DFT results

* tetragonal LuFe2Ga2 (space group I4/mmm, no. 139): DFT-r2SCAN (remark: the magnetic order is undecided) site magnetic moment (max.) 2.58 Bohr magnetons, Js 0.64 T, absolute spin polarisation at the Fermi level 10 %, min(E_non-FM) − EFM 1.8 meV per magnetic atom
* tetragonal EuSb2O4Br (space group P4/mmm, no. 123): DFT-r2SCAN (remark: the magnetic order is undecided) net magnetization 0.00 μB/atom
* trigonal yttrium oxyselenide (space group P-3m1, no. 164): r²SCANh enthalpy of formation -3.46 eV atom⁻¹
* tetragonal ScNiPtGa4 (space group P4/mmm, no. 123): DFT-r2SCAN enthalpy of formation -0.69 eV atom⁻¹
* CuGaS2 (space group Pna21): DFT-HSE06 calculated Eg (direct) 2.27 eV [experimental value: CuGaS2 (I-42d): band gap = 2.47 eV (295 K, E0(A) transition)]
* tetragonal Sr2CoFeO6 (space group I4/mmm, no. 139): DFT-r2SCAN V/N 11.1 A^3/atom
* trigonal NaBiCd2Se4 (space group P-3m1, no. 164): DD-r²SCANH with spin-orbit coupling calculated electronic band gap 1.45 eV
* cubic Ba2NiRhO6 (space group Fm-3m, no. 225): DFT-HSE06 net magnetization 0.50 μB/atom
* tetragonal CsUO2(PO4) (space group P4/nmm, no. 129): DFT-PBE net magnetization 0.00 μB/atom
* tetragonal LaAgAs2 (space group P4/nmm, no. 129): r²SCAN+rVV10 enthalpy of formation -0.95 eV atom⁻¹
* cubic Cs2SeF6 (space group Fm-3m, no. 225): DFT-r2SCAN enthalpy of formation -2.40 eV atom⁻¹
* monoclinic LiAlV4O6 (space group C2/m, no. 12): PBE+U mass per unit volume 4.72 g/cc
* hexagonal TiSbI3Cl4 (space group P63mc, no. 186): r²SCAN+D4 mass per unit volume 3.30 g/cc, decomposition energy (negative if stable) 31 meV atom⁻¹
* Gd3Ni2 (space group C2/m): DFT-PBE site magnetic moment (max.) 7.04 Bohr magnetons, Js 0.77 T, absolute spin polarisation at the Fermi level 4 %, min(E_non-FM) − EFM -1 meV per magnetic atom [experimental value: net moment = 4.2 μB/atom (at 5 K, by magnetisation, on a polycrystal)]
* orthorhombic CaPbLu2O5 (space group Cmcm, no. 63): DFT-PBEsol enthalpy of formation -2.86 eV atom⁻¹
* hexagonal TiVGeC (space group P63mc, no. 186): DFT-r2SCAN rigidity modulus 111 GPa, modulus of elasticity 276 GPa
* tetragonal Rh3P2 (space group P-4m2, no. 115): DFT-r2SCAN mass per unit volume 8.87 g/cc, decomposition energy (negative if stable) 67 meV atom⁻¹, cohesive energy of the solid 5.38 eV atom⁻¹, DOS at EF 0.44 per eV per atom
* Ba2YbWO6 (space group Fm-3m): DFT-r2SCAN mass per unit volume 8.19 g/cc, decomposition energy (negative if stable) -67 meV atom⁻¹, cohesive energy of the solid 6.20 eV atom⁻¹
* monoclinic TlInThF6 (space group Pm, no. 6): DFT-HSE06 calculated electronic band gap 3.44 eV
* monoclinic vanadium oxydibromide (space group C2, no. 5): r²SCAN+rVV10 enthalpy of formation -1.65 eV atom⁻¹
* orthorhombic Li2MnO2 (space group Fdd2, no. 43): DFT-r2SCAN V/N 10.1 A^3/atom [experimental value: Li2MnO2 (P-3m1): volume = 9.38 Å³/atom (diffraction)]
* Ca3AsN (space group Pnma): r²SCANh V/N 21.3 A^3/atom [experimental value: volume = 21.54 Å³/atom (diffraction)]
* trigonal Ga2HfS4 (space group P-3m1, no. 164): r²SCAN+rVV10 net magnetization 0.00 μB/atom
* AlTeBr (space group Pnma): r²SCAN+D4 enthalpy of formation -0.88 eV atom⁻¹